Task: estimate the r2SCAN result for tetragonal barium tungstate.
Answer: theoretical largest Eg near the Fermi energy 5.254 eV and theoretical gap between the highest occupied and lowest unoccupied levels 5.254 eV

Task: estimate the HSE06 result for Mn₂FeTaO₆ (R3).
Answer: theoretical largest Eg near the Fermi energy 2.458 eV, theoretical gap between the highest occupied and lowest unoccupied levels 2.458 eV and maximum local spin moment 4.347 μB

Task: estimate the HSE06 result for a Sb dopant on a Sn site (Sb_Sn) in SrSnS₃ (R3̄) (on 1 of 6 sublattice sites).
Answer: theoretical largest Eg near the Fermi energy 1.023 eV, theoretical gap between the highest occupied and lowest unoccupied levels 0.495 eV, net μ_spin per cell 1 μB and maximum local spin moment 0.162 μB

Task: estimate the optPBE-vdW result for an Al dopant on a Zn site (Al_Zn) in MnZnTi₂O₆ (R3) (on 1 of 4 sublattice sites).
Answer: theoretical largest Eg near the Fermi energy 1.036 eV and theoretical gap between the highest occupied and lowest unoccupied levels 0.000 eV

Task: estimate the GW (G₀W₀@r²SCAN) result for Ga3N2P (R3).
Answer: theoretical largest Eg near the Fermi energy 1.216 eV and theoretical gap between the highest occupied and lowest unoccupied levels 1.216 eV

Q: What does HSE06+D3(BJ) give for Ag₂BC₁₁F₁₀ (Cm) (dopants on mutually distant sites)?
A: The theoretical largest Eg near the Fermi energy is 2.052 eV, the theoretical gap between the highest occupied and lowest unoccupied levels is 1.020 eV, the net μ_spin per cell is 2 μB and the maximum local spin moment is 0.196 μB.

Task: estimate the HSE06 result for H substituting for O (next to 2 Si) in Bi2Si3O9 (P63/m) (1 in 18).
Answer: theoretical largest Eg near the Fermi energy 3.944 eV and theoretical gap between the highest occupied and lowest unoccupied levels 0.000 eV

Q: What does HSE06 give for a neutral Sn-on-Pb antisite (next to 3 Se and 3 Te) in Pb2SnSe2Te (P3m1) (24-atom cell) (remark: doubtful: the cells may differ in a second way, such as a distortion that only some of them made, so their differences needn't come from the stated change)?
A: The theoretical largest Eg near the Fermi energy is 0.345 eV and the theoretical gap between the highest occupied and lowest unoccupied levels is 0.345 eV.

Task: estimate the r2SCAN result for a Zr dopant on a Ba site (Zr_Ba) (6-fold site) in gurimite (barium orthovanadate) (8.33% Zr doping) (remark: doubtful: the cell's symmetry or starting geometry may have kept it from a lower structure).
Answer: theoretical largest Eg near the Fermi energy 3.518 eV and theoretical gap between the highest occupied and lowest unoccupied levels 0.130 eV
Measurements on undoped Ba3V2O8 (rhombohedral, R-3m) find an optical gap of 4.0 eV (fundamental absorption boundary, optical absorption).

Task: estimate the r²SCAN+D3(BJ) result for ordered HfS₁.₅Se₀.₅ (P3m1).
Answer: theoretical largest Eg near the Fermi energy 0.930 eV and theoretical gap between the highest occupied and lowest unoccupied levels 0.930 eV

Q: What does HSE06 give for a neutral Cs-site vacancy (V_Cs) in CsLaIn₂Br₆ (R3) (40 atoms per supercell)?
A: The theoretical largest Eg near the Fermi energy is 2.626 eV and the theoretical gap between the highest occupied and lowest unoccupied levels is 0.000 eV.

Q: What does HSE06 give for a Mn dopant on a Re site (Mn_Re) in a sheet of ReOF₂ (on 1 of 8 sublattice sites) (remark: doubtful: the moment doesn't fit the electron count, so bands are partly filled on this k-mesh)?
A: The theoretical largest Eg near the Fermi energy is 0.357 eV, the theoretical gap between the highest occupied and lowest unoccupied levels is 0.000 eV, the net μ_spin per cell is 1 μB and the maximum local spin moment is 3.341 μB.

Q: What does DD-r²SCANH give for a neutral H interstitial (Hᵢ) in ordered InTe₀.₂₅Se₀.₃₇₅S₀.₃₇₅ (Pm) (32 atoms per supercell) (remark: doubtful)?
A: The theoretical largest Eg near the Fermi energy is 0.630 eV.

Q: What does DD-RSH-CAM give for a neutral O-site vacancy (V_O) (site 4 of 4) in Ba₂SrTi₃O₉ (Cmm2) (30 atoms per supercell) (remark: doubtful: the moment doesn't fit the electron count, so bands are partly filled on this k-mesh)?
A: The theoretical largest Eg near the Fermi energy is 2.807 eV, the theoretical gap between the highest occupied and lowest unoccupied levels is 0.000 eV, the net μ_spin per cell is 1.5 μB and the maximum local spin moment is 0.203 μB.

Task: estimate the HSE06 result for an As dopant on a Bi site (As_Bi) in LaTl₂BiSe₄ (P2/m) (on 1 of 4 sublattice sites).
Answer: theoretical largest Eg near the Fermi energy 1.292 eV and theoretical gap between the highest occupied and lowest unoccupied levels 1.292 eV

Q: What does PBEsol give for an Al dopant on a Ga site (Al_Ga) (site 1 of 4) in ordered GaP₀.₇₅As₀.₂₅ (Pm) (on 1 of 16 sublattice sites)?
A: The theoretical largest Eg near the Fermi energy is 0.429 eV and the theoretical gap between the highest occupied and lowest unoccupied levels is 0.429 eV.
In experiments on GaP0.75As0.25 (alloy, F-43m), the band gap is 2.12 eV (300 K, indirect, single-crystal epitaxial film, optical measurement).

Q: What does DD-r²SCANH give for a S dopant on a Cl site (S_Cl) (site 1 of 2) in ordered RbCl₀.₇₅Br₀.₂₅ (I4/mmm) (on 1 of 15 sublattice sites) (remark: doubtful)?
A: The theoretical largest Eg near the Fermi energy is 4.812 eV.

Task: estimate the HSE06 result for HfGe₂Si₃N₈ (R3̄m).
Answer: theoretical largest Eg near the Fermi energy 2.337 eV and theoretical gap between the highest occupied and lowest unoccupied levels 2.337 eV

Task: estimate the HSE06 result for Ga₂Al₂B₃P₇ (Cm).
Answer: theoretical largest Eg near the Fermi energy 1.346 eV and theoretical gap between the highest occupied and lowest unoccupied levels 1.346 eV

Task: estimate the vdW-DF-C09 result for Zr₃GeO₈ (I4̄2m).
Answer: theoretical largest Eg near the Fermi energy 3.956 eV and theoretical gap between the highest occupied and lowest unoccupied levels 3.956 eV

Q: What does r²SCAN+D3(BJ)-ATM give for a Mg dopant on an Al site (Mg_Al) (site 1 of 2) in Ga₃Al₂N₄P (Cm) (on 1 of 6 sublattice sites) (remark: doubtful)?
A: The theoretical largest Eg near the Fermi energy is 0.566 eV.

Q: What does PBEsol give for K₂Cd₂STe₂ (C2/m)?
A: The theoretical largest Eg near the Fermi energy is 1.509 eV and the theoretical gap between the highest occupied and lowest unoccupied levels is 1.509 eV.

Task: estimate the HSE06 result for a S dopant on a F site (S_F) in a sheet of uranyl fluoride (on 1 of 14 sublattice sites) (remark: doubtful).
Answer: theoretical largest Eg near the Fermi energy 2.288 eV

Task: estimate the HISS result for a Hg dopant on a Cd site (Hg_Cd) (site 2 of 2) in ordered Mg₀.₃₇₅Cd₀.₃₇₅Zn₀.₂₅Se (P4̄) (on 1 of 6 sublattice sites).
Answer: theoretical largest Eg near the Fermi energy 2.709 eV and theoretical gap between the highest occupied and lowest unoccupied levels 2.709 eV

Q: What does DD-r²SCANH give for a neutral S-site vacancy (V_S) (site 6 of 7) in ordered Hf₀.₅Zr₀.₅S₁.₇₅Se₀.₂₅ (P3m1) (48 atoms per supercell) (remark: doubtful: the moment doesn't fit the electron count, so bands are partly filled on this k-mesh)?
A: The theoretical largest Eg near the Fermi energy is 0.516 eV, the theoretical gap between the highest occupied and lowest unoccupied levels is 0.000 eV, the net μ_spin per cell is 1.5 μB and the maximum local spin moment is 0.193 μB.

Q: What does HSE06 give for Ge5Si (C2)?
A: The theoretical largest Eg near the Fermi energy is 1.130 eV and the theoretical gap between the highest occupied and lowest unoccupied levels is 1.130 eV.

Task: estimate the r2SCAN result for a neutral In-on-Ga antisite (site 3 of 3) in In2Ga3N5 (Cm) (30-atom cell).
Answer: theoretical largest Eg near the Fermi energy 0.503 eV and theoretical gap between the highest occupied and lowest unoccupied levels 0.503 eV
Experiment gives In2Ga3N5 (alloy, P63mc) a band gap of 2.05 eV (film, optical transmission).

Q: What does mBEEF give for potassium cyanamide (C2/m)?
A: The theoretical largest Eg near the Fermi energy is 4.228 eV and the theoretical gap between the highest occupied and lowest unoccupied levels is 4.228 eV.

Q: What does r²SCAN0 give for neutral antisite Sb on the As sublattice (Sb_As) (site 2 of 2) in Ga₃Al₄As₂Sb₅ (P1) (28 atoms per supercell)?
A: The theoretical largest Eg near the Fermi energy is 2.197 eV and the theoretical gap between the highest occupied and lowest unoccupied levels is 2.197 eV.

Task: estimate the B1WC result for Cd₂GeAs₄ (Pnma).
Answer: theoretical largest Eg near the Fermi energy 0.813 eV and theoretical gap between the highest occupied and lowest unoccupied levels 0.813 eV

Task: estimate the N12 result for Bi substituting for Pb (site 2 of 2) in AcFePb2O6 (R3) (1 in 6) (remark: doubtful: the moment doesn't fit the electron count, so bands are partly filled on this k-mesh).
Answer: theoretical largest Eg near the Fermi energy 0.328 eV and theoretical gap between the highest occupied and lowest unoccupied levels 0.000 eV

Q: What does DD-r²SCANH give for neutral antisite As on the P sublattice (As_P) (site 1 of 2) in ordered AlP₀.₇₅As₀.₂₅ (Pmm2) (32 atoms per supercell)?
A: The theoretical largest Eg near the Fermi energy is 2.313 eV and the theoretical gap between the highest occupied and lowest unoccupied levels is 2.313 eV.